PBEsol predicts that BaScAgS2Se in Cmcm (remark: doubtful) has a static εr of 27.0. r²SCAN predicts that BaTe3 in P-421m (remark: doubtful) has a static εr of 20.6. r²SCAN gives RbPtO6I in P312 (+1.6% biaxial strain in the (11-20) plane) a static εr of 7.0. PBEsol predicts that Sn3Pb5O12 in P1 (remark: doubtful) has a static εr of 27.2. PBEsol predicts that ScTaO4 in I-4m2 has a static εr of 30.5. r²SCAN gives B3 AlP (+1.5% shear, axes [110] and [001]) a static εr of 9.5. As measured, unstrained AlP (F-43m) has a static permittivity of 9.8 (compilation). PBEsol predicts that Ba2InO3F in P4/nmm (+1% biaxial strain in the (001) plane) has a static εr of 29.8. PBEsol predicts that Li2SnN2 in P-3m1 has a static εr of 17.2. PBEsol gives ZnCdSSe in Cm (+1% biaxial strain in (001), no Poisson relaxation) (remark: doubtful) a static εr of 10.3. PBEsol predicts that Ag2RaSiS4 in I-42m has a static εr of 10.6. PBEsol gives Cs2LiSb in F-43m (remark: doubtful) a static εr of 18.4. PBEsol predicts that Cs2Li3I5 in C2/m (at 4 GPa) has a static εr of 7.2. PBEsol gives CdZn5S4Se2 in P3m1 (using the MgZn5S4Se2 cell parameters) (remark: doubtful) a static εr of 9.7. r²SCAN predicts that Na3HF2 in Immm (-0.8% uniaxial deformation along [001]) has a static εr of 5.6. PBEsol gives Pb2Ti3O8 in C2/m a static εr of 66.1. r²SCAN gives AgBr in P42/mnm a static εr of 6.5. Measurements on AgBr (phase not stated) find a static permittivity of 12.5 (low-frequency).